Simulation summary

trigonal CaGe2S3 in #164 / DFT (r2SCAN) / computed band gap 1.1 eV
hexagonal RhScGe in #189, -1.6% uniaxial strain parallel to [11-20] / hybrid DFT (HSE06) / computed band gap 0.0 eV
Co3Al5 in Cmmm / BEEF-vdW / computed band gap 0.0 eV
LaCrCl2F4 in I4/mmm, spins alternating (110) planes / PBEsol+U / net magnetic moment μ 0.0 μB/atom
orthorhombic InAuNi in #74, +0.8% uniaxial strain parallel to [010] / MS-B86bl / electronic density of states near the Fermi level (within about 0.2 eV) 0.458 states/eV per atom
CsHgGaF6 in P312 / DFT (PBEsol) / V/N 20 Å^3/atom
AuAlSe2 in I-42d / hybrid DFT (HSE06) / computed band gap 1.2 eV
ordered chalcopyrite SnZnP2, -1% (001) biaxial strain / hybrid DFT (HSE06) / onset of the high-absorption region (α ≥ 10/μm) 2.681 eV / R at 589 nm 29.39 % / real part of the complex refractive index at 589 nm 3.364 / extinction coefficient k at 589 nm 0.109 / real part of the complex refractive index at 193 nm 1.975 / extinction coefficient k at 193 nm 2.779
monoclinic Ni2Pd6Ta in #12 / MACE-MPA-0 (machine-learned potential) / enthalpy of formation -0.2 eV per atom
tetragonal Ga5CoFe4 in #123, -1% (001) biaxial strain / DFT (PBEsol) / V/N 11 Å^3/atom
monoclinic In3Au4Sb in #13 / MACE-MPA-0 (machine-learned potential) / maximum phonon frequency at Γ (simulation cell) 133.6 cm^-1
hexagonal Cu2Pd3Sr in #191 / DFT (PBEsol) / computed band gap 0.0 eV
monoclinic SrBaGeS4 in #11 / DFT (r2SCAN) / hole effective mass m_h* harmonically averaged over directions 0.724 m₀
Fe2Pt5Zn in I4/mmm, on the lattice of Fe2Ni5Zn / hybrid DFT (HSE06) / net magnetic moment μ 0.8 μB/atom
Nb5WCo4 in P4/mmm / optB86b-vdW / electronic density of states near the Fermi level (within about 0.2 eV) 1.128 states/eV per atom
rhombohedral InMg2SbO6 in #146, +2% uniaxial strain parallel to [0001] / hybrid DFT (HSE06) / onset of the high-absorption region (α ≥ 10/μm) 5.114 eV / R at 589 nm 8.481 % / real part of the complex refractive index at 589 nm 1.822 / extinction coefficient k at 589 nm 0.000 / real part of the complex refractive index at 193 nm 2.060 / extinction coefficient k at 193 nm 0.340
trigonal Ga2V4GeC in #164 / DFT (r2SCAN) / crystallographic density D_x 6.779 g/cm³ / average nearest-neighbor distance 2.410 Å / a 2.849 Å / cell length c 14.91 Å / average distance from the V site to the atoms in its nearest-neighbour shell 2.603 Å
orthorhombic Ni4PtPdB2 in #38, +1.6% (001) biaxial strain / OFR2 / electronic density of states near the Fermi level (within about 0.2 eV) 0.682 states/eV per atom
TiO2-II in #60 / GFN1-xTB (tight binding) / incompressibility 147 GPa; vs experimental value: bulk modulus 206 GPa (quasi-hydrostatic compression in a laser-heated diamond anvil cell)
MgCd5S2Te4 in P3m1 / PET-OMat-S (machine-learned potential) (remark: without LO-TO splitting) / ω_max(Γ) 345 cm^-1
trigonal Sn4Si7C in #156 / hybrid DFT (HSE06) / V/N 23 Å^3/atom
rhombohedral Zn3Mg2Se3Te2 in #160 / hybrid DFT (HSE06) / computed band gap 1.4 eV
tetragonal MnB in #141 / DFT (PBEsol) / net magnetic moment μ 0.7 μB/atom; vs experimental value: MnB (Pnma): saturation moment per atom 0.96 μB (extrapolated to 0 K)
orthorhombic C4H12Si in #62, under 8 GPa / DD-PBE0 / computed smallest valence-to-conduction band gap at the same k-point 9.447 eV